Calculated properties

crystal & symmetry & experimental value & method & volume [Å³/atom] \\
\hline
MnNBr & No. 59 & - & r²SCAN+rVV10 & 16.6 \\
intermetallic LaSn & No. 141 & - & PBE & 32.4 \\
zirconium cobalt boride ZrCo$_{3}$B$_{2}$ & No. 166 & ZrCo3B2 (P6/mmm): volume 10.39 Å³/atom (diffraction) & PBE & 10.2 \\
CdCN$_{2}$ (cadmium cyanamide) & No. 160 & CdCN2 (R-3m): volume 13.10 Å³/atom (diffraction) & r²SCAN+rVV10 & 13.0 \\
K$_{3}$P (potassium phosphide) & No. 194 & - & r2SCAN & 35.0 \\
RbF3 & R-3m & - & r2SCAN & 16.5 \\
Li5Ni2SbO8 & C2/m & - & r²SCAN+U & 8.8 \\
Na2RuNbO6 & R-3 & - & r2SCAN & 12.5 \\
NaIrTe4 & P21/c & - & r2SCAN & 27.0 \\
intermetallic Gd$_{6}$IrAu$_{2}$ & No. 189 & - & r2SCAN & 26.3 \\
cesium manganese palladium fluoride Cs$_{2}$MnPdF$_{6}$ & No. 225 & - & r2SCAN & 16.6 \\
YCdO$_{2}$Cl & No. 156 & - & r²SCAN+U & 17.0 \\
Li3BeBrF4 & R3m & - & r2SCAN & 13.9 \\
intermetallic GdPdCd & No. 189 & volume 21.67 Å³/atom (diffraction) & PBE & 22.5 \\
KNa2Cu3Te3 & P63/mmc & - & r²SCAN+rVV10 & 24.7 \\
rubidium sodium iron oxide RbNaFe$_{2}$O$_{4}$ & No. 5 & - & PBE & 15.5 \\